Calculated properties

Mn2GeSe4 (space group I-42m); DFT (r2SCAN) (remark: doubtful: it relaxed to a cell whose proportions differ from the given one's by over 8%); computed lowest direct bandgap: 2.099 eV
wolframite-type InVO₄ (space group P2/c), +1.5% (100) biaxial strain; hybrid DFT (HSE06); computed lowest direct bandgap: 2.936 eV
ilmenite-type MgGeO₃ (space group R3̄), (101̄0) biaxial strain, ε_∥ = +3%, ε_⊥ = 0; DFT (PBEsol); computed lowest direct bandgap: 3.494 eV; vs measured: unstrained MgGeO3 (Pbca): optical gap = 5.68 eV (polycrystal, 295 K, diffuse reflectance)
Zn₃SSe₂ (space group P3m1); revM11; computed lowest direct bandgap: 7.069 eV
AlB₃As₄ (space group R3m), at a pressure of 5 GPa; hybrid DFT (HSE06); computed lowest direct bandgap: 1.773 eV
BiTeF (space group P6₃mc); hybrid DFT (HSE06); computed lowest direct bandgap: 1.980 eV
Cs₄TlI₄Cl (space group I4), +0.8% uniaxial deformation along [100]; MGGAC; computed lowest direct bandgap: 4.449 eV
MgAl₂Se₄ (space group I4̄2m); GW (G0W0 from r²SCAN); computed lowest direct bandgap: 3.845 eV
Sn₂PtS₃Se₃ (space group Cm), at a pressure of 1 GPa; DFT (LDA); computed lowest direct bandgap: 1.108 eV
MgTiN₂ (space group Pmmn); DFT (LDA); computed lowest direct bandgap: 0.592 eV
Mg₂CdZnTe₄ (space group P4̄m2), +2% (110) biaxial strain; TASK; computed lowest direct bandgap: 2.798 eV
CdGa₂O₄ (space group P4̄2m); r²SCAN0; computed lowest direct bandgap: 4.159 eV; vs measured: CdGa2O4 (Fd-3m): band gap = 3.5 eV (powder, diffuse reflectance)
beta-NaS (space group P63/mmc), +3% biaxial strain in the (0001) plane, other dimensions held; GW (G0W0 from PBE); computed lowest direct bandgap: 3.041 eV
BaMg4O5 (space group C2/m); DFT (r2SCAN); computed lowest direct bandgap: 3.457 eV
In₃Ga₂P₄Sb (space group Cm), under +0.75% shear between [100] and [010]; r²SCANh; computed lowest direct bandgap: 1.338 eV; strain energy: 0.134 meV per atom; shear component of the stress tensor: 0.230 GPa
LiO (space group P4₂/mnm); RS-DDH; computed lowest direct bandgap: 8.049 eV; vs measured: LiO (P63/mmc): optical gap = 3.0 eV (powder, 295 K, UV/Vis diffuse reflectance)